DFT (r2SCAN) gives In2AlP3 (indium aluminum phosphide) (space group I-4m2) an average electron effective mass of 0.17 m₀.

Boltzmann equation in the hybrid HSE06 predicts that Li2CaSiO4 (space group I-42m) (temperature: 300) has an orientationally averaged κ_ph at T = 300 K from the BTE with HSE06 force constants of 6.52 W/(m·K), a lowest principal lattice thermal conductivity (LTC) at 300 K from an HSE06 phonon BTE calculation of 4.78 W/(m·K), a max/min LTC anisotropy at 300 K (DFT-HSE06 + BTE) of 1.55, a HSE06 mean relative line width of the phonon modes at 300 K from the Peierls-Boltzmann equation of 2.10 % and a relative coherence contribution to the lattice thermal conductivity at 300 K (BTE, HSE06) of 6.00 %.

HSE06+D3 predicts that strontianite (SrCO3) (space group Pnma) has a V/N of 12.7 Å³ per atom. Experiment gives SrCO3 (Pnma) a volume of 12.84 Å³/atom (diffraction).

DFT (r2SCAN) gives GeK2Se3 (space group P-1) a B_0 of 15 GPa.

r2SCAN+rVV10 gives the (101) surface of AsIn2P (space group I-42d) a surface energy of 0.97 J/m2.

phonons alone in r2SCAN, at 300 K predicts that Sc3CuO (scandium copper oxide) (space group Cmcm) has a r2SCAN electron mean free path at 300 K, including any spin-orbit correction of 2.0 nm and a phonon-limited electrical resistivity at 300 K (r2SCAN, including any spin-orbit correction) of 105.49 μΩ-cm.

DFT-PBEsol predicts that the (331) surface of Heusler Cu2ErIn has a surface energy of 1.52 J/m2.

DFT (r2SCAN) predicts that As2O7Zn2 (space group C2/m) has a magnetic moment per atom of 0.00 Bohr magnetons per atom.